Simulation summary

Formula & Symmetry & Method & Volume [Å³/atom] & observed \\
\hline
monoclinic GaSiO3 & P21 & DFT-PBEsol & 15.0 & - \\
Ca3ScPd4 & P4/mmm & DFT-r2SCAN & 20.6 & - \\
orthorhombic GaSbO4 & Cmmm & r2SCANh & 10.7 & - \\
SiO2 & I-42d & r2SCAN+rVV10 & 14.3 & SiO2 (P3221): volume 12.55 Å³/atom (diffraction) \\
monoclinic ZnCd2Hg2Te5 & C2 & DFT-r2SCAN & 33.9 & - \\
rhombohedral BiPrSe2 & R-3m & r2SCAN+rVV10 & 33.9 & - \\
orthorhombic Hf7B6CN2 & Cmmm & DFT-r2SCAN & 11.4 & - \\
orthorhombic Pd5Mg2Sb & Pbam & DFT-r2SCAN & 15.9 & - \\
orthorhombic CoYGe2 & Cmcm & DFT-r2SCAN & 17.5 & - \\
Zn2P2S6 & C2/m & r2SCAN+rVV10 & 19.8 & - \\
monoclinic PtNb2Te6 & C2/m & optB86b-vdW & 26.8 & - \\
orthorhombic VMn2O5 & Pnma & DFT-HSE06 & 12.2 & - \\
hexagonal InMgSc & P-62m & r2SCAN+rVV10 & 22.6 & - \\
InSn4Te5 & R-3m & r2SCAN+rVV10 & 31.2 & - \\
rhombohedral CuBiP2Se6 & R-3 & r2SCAN+rVV10 & 25.2 & CuBiP2Se6 (P-31c): volume 24.57 Å³/atom (293 K, diffraction) \\
triclinic MoLi3O4 & P-1 & DFT-r2SCAN & 9.0 & - \\